Computed values

Q: What does SevenNet-0 (machine-learned potential) give for Hf3TaN in Pm-3m?
A: The K0 is 149 GPa.

Q: What does r2SCAN meta-GGA give for Cu2ZnSiSe4 in I-42m (remark: doubtful: it includes the strain energy of another functional's geometry)?
A: The ΔEf is -0.5 eV/atom.

Q: What does DFT (PBEsol) give for B5As2Sb3 in Imm2?
A: The vL (polycrystal) is 6.498 km s⁻¹, the polycrystalline shear wave velocity is 4.105 km s⁻¹ and the Debye temperature from elastic wave velocities is 533.2 K.

Task: estimate the DFT (PBEsol) result for Ti4InMgC2 in P-6m2, hexagonal (remark: without LO-TO splitting).
Answer: highest phonon wavenumber at q = 0 (without LO–TO splitting) 648 cm^-1

Task: estimate the DFT (PBEsol) result for TiNbAl6 in P4/mmm.
Answer: wavenumber of the lowest-lying optical phonon at the Brillouin zone centre (negative if imaginary) 158.7 cm^-1, e-ph resistivity at 300 K (I ∥ ab) 16.81 μΩ cm, e-ph resistivity at 300 K (I ∥ c) 21.92 μΩ cm, electron-phonon coupling constant λ 0.115 and conduction-electron mean free path at 300 K 16.07 nm

Task: estimate the SCAN+rVV10 result for HfZrMg10 in C2/m, monoclinic.
Answer: atomic volume 22 Å³ per atom

Task: estimate the HSE06 hybrid DFT result for MgCdZnS3 in R3m.
Answer: calculated band gap 2.9 eV

Q: What does HISS give for Hf3Nb5Ru4 in I4/mmm?
A: The atomic volume is 17 Å³ per atom.

Task: estimate the DFT (PBEsol) result for LuMnNO in P4/mmm (remark: not the ground state).
Answer: elastic stiffness coefficient c12 82.14 GPa, elastic stiffness coefficient c13 76.62 GPa, elastic stiffness coefficient c33 430.3 GPa, elastic stiffness coefficient c44 104.5 GPa, largest local magnetic moment (spin contribution) 3.881 Bohr magnetons and isotropic Poisson ratio (VRH) 0.221

Task: estimate the r2SCAN meta-GGA result for RbCaAt3 in P63/mmc, hexagonal (at the lattice parameters of CsCaAt3) (remark: without LO-TO splitting).
Answer: highest phonon wavenumber at q = 0 (without LO–TO splitting) 224 cm^-1

Q: What does DFT (PBEsol) give for YAlN2 in P3m1, trigonal?
A: The static εr is 12.

Q: What does optB88-vdW give for Li2PtGa in F-43m, cubic?
A: The DOS near EF (about ±0.2 eV) is 0.347 states/eV per atom and the Fermi velocity averaged over the Fermi surface is 8.437 10⁵ m/s.

Q: What does r2SCAN meta-GGA give for Cd2Si2PSbAs2 in C2, monoclinic (remark: without LO-TO splitting)?
A: The highest phonon wavenumber at q = 0 (without LO–TO splitting) is 447 cm^-1.

Task: estimate the r2SCAN meta-GGA result for Cd3HgZnSTe4 in Cm, monoclinic.
Answer: average distance d_avg from Cd to the 4 nearest atoms 2.801 Å and average distance d_avg from Hg to the 4 nearest atoms 2.742 Å

Task: estimate the PET-OMat-S (machine-learned potential) result for wurtzite aluminium nitride in P63mc, hexagonal (uniaxially strained by +1% along [0001], zero transverse strain) (remark: without LO-TO splitting).
Answer: highest phonon wavenumber at q = 0 (without LO–TO splitting) 697 cm^-1
In the lab, AlN (F-43m) shows a highest zone-centre phonon of 646 cm⁻¹ (film, infrared spectroscopic ellipsometry).

Q: What does HSE06+D3(BJ) give for MgVI4 in R-3m, rhombohedral (remark: without LO-TO splitting)?
A: The highest phonon wavenumber at q = 0 (without LO–TO splitting) is 295 cm^-1.

Task: estimate the MACE-MPA-0 (machine-learned potential) result for In3AuSb4 in I-42m, tetragonal.
Answer: wavenumber of the lowest-lying optical phonon at the Brillouin zone centre (negative if imaginary) 40.84 cm^-1

Task: estimate the HSE06 hybrid DFT result for Zr2GaSb3 in P-4m2, tetragonal (sheared by +2.4% between the [100] and [001] axes).
Answer: DOS near EF (about ±0.2 eV) 0.285 states/eV per atom, ΔE vs. the undeformed cell 2.828 meV per atom and shear stress 1.676 GPa

Task: estimate the TM result for WPtAg in P4/nmm, tetragonal (-2.4% isotropic strain within the (001) plane).
Answer: atomic volume 15 Å³ per atom

Q: What does PET-OMat-S (machine-learned potential) give for Cs2Rb2NaAg3S4 in Fmm2, orthorhombic?
A: The wavenumber of the lowest-lying optical phonon at the Brillouin zone centre (negative if imaginary) is 30.73 cm^-1.

Q: What does HSE06 hybrid DFT give for HfV5W2 in I4/mmm?
A: The ΔEf is 0.1 eV/atom.

Task: estimate the HSEsol result for ScInW2N6 in Pm, monoclinic (-1% isotropic strain within the (100) plane).
Answer: wavenumber of the lowest-lying optical phonon at the Brillouin zone centre (negative if imaginary) 57.25 cm^-1

Task: estimate the r2SCAN meta-GGA result for SrAuSb in P-6m2, hexagonal (-0.8% uniaxial strain parallel to [11-20]).
Answer: atomic volume 28 Å³ per atom
As measured, unstrained SrAuSb (P63/mmc) has a volume of 27.40 Å³/atom (diffraction).

Q: What does r2SCAN meta-GGA give for Au3VSe4 in P-43m, cubic?
A: The ΔEf is -0.3 eV/atom.

Task: estimate the PBEsol+D3(BJ) result for TiSe (titanium(II) selenide) in P63/mmc, hexagonal (+1% uniaxial strain parallel to [0001]).
Answer: atomic volume 16 Å³ per atom
Experiment gives unstrained TiSe (P63/mmc) a volume of 17.06 Å³/atom (diffraction).

Task: estimate the AM05 result for Al2B2AsP3 in Pm, monoclinic.
Answer: atomic volume 16 Å³ per atom

Task: estimate the DD-RSH-CAM result for CdCN2 (cadmium carbodiimide) in I-42d, tetragonal (at the lattice parameters of ZnCN2) (remark: doubtful: a control may not isolate what it is meant to, or may not be quite as described).
Answer: calculated band gap 4.7 eV

Task: estimate the DFT-LDA result for TiTaSi in P4/nmm, tetragonal.
Answer: DOS near EF (about ±0.2 eV) 0.555 states/eV per atom

Task: estimate the AM05 result for Ti (titanium) in P6/mmm, hexagonal (-1.2% uniaxial strain parallel to [1-100]).
Answer: Fermi velocity averaged over the Fermi surface 2.255 10⁵ m/s

Task: estimate the DFT (PBEsol) result for Ca3SiO in Imma (-3.6% uniaxial strain along [010], other dimensions held) (remark: without LO-TO splitting).
Answer: highest phonon wavenumber at q = 0 (without LO–TO splitting) 461 cm^-1

Task: estimate the DFT (PBEsol) result for Al4P2AsSb in I-4, tetragonal (remark: doubtful).
Answer: ε∞ (isotropic average) 9.751 and mean long-wavelength refractive index 3.123

Q: What does DFT (PBEsol) give for Sr2TiPbO6 in Fm-3m, cubic?
A: The K0 is 153 GPa.